| formula | space group | case | experimental value | method | remark | ionization energy [eV] |
|---|---|---|---|---|---|---|
| tetragonal F1 H1 Na2(110) surface | P4/mmm | t_film = 4.7 Å | - | PBEsol+D3(BJ) | - | 4.6 |
| monoclinic germanium phosphide (GeP) | C2/m | two-dimensional structure, 2-layer slab | - | DFT-LDA | - | 4.9 |
| wurtzite aluminum nitride(11-20) surface | - | t_film = 4.7 Å | AlN (P63mc): ionisation energy = 9.5 eV (air-exposed epitaxial film, unchanged after sputter and anneal, synchrotron ARUPS) | DFT-LDA | - | 5.7 |
| hexagonal ordered MgCl1.5Br0.5(11-20) surface | P-6m2 | t_film = 4.3 Å | - | DFT (PBEsol) | - | 7.0 |
| rhombohedral ordered AlP0.4As0.6(11-20) surface | R3m | t_film = 8.0 Å | - | PBE+D4 | - | 5.4 |
| antimony telluride (Sb2Te3) | - | two-dimensional structure | - | PBEsol+D3(BJ) | - | 4.8 |
| orthorhombic sodium sulfide (Na2S) | Pnma | (010) face, t_film = 8.6 Å | - | hybrid DFT (HSE06) | - | 4.6 |
| monoclinic ordered Hf0.5Ti0.5S2 | C2/c | two-dimensional structure, 1L | - | DFT (r2SCAN) | - | 6.4 |
| monoclinic Br2 I2 In1 Li1 | P2/m | two-dimensional structure, 1L | - | DFT-LDA | - | 6.7 |
| trigonal C2 Hf1 Si1(11-20) surface | P3m1 | t_film = 8.3 Å | - | DFT-LDA | - | 4.1 |
| 3R-molybdenum disulfide | - | two-dimensional structure, 4-layer slab | MoS2 (2H monolayer, P63/mmc): ionisation energy = 6.02 eV (monolayer, UPS) | PBE+D3(BJ) | doubtful | 5.1 |
| monoclinic Al2 Ga1 Sb3(010) surface | Cm | t_film = 19.6 Å | - | DFT (PBEsol) | - | 4.7 |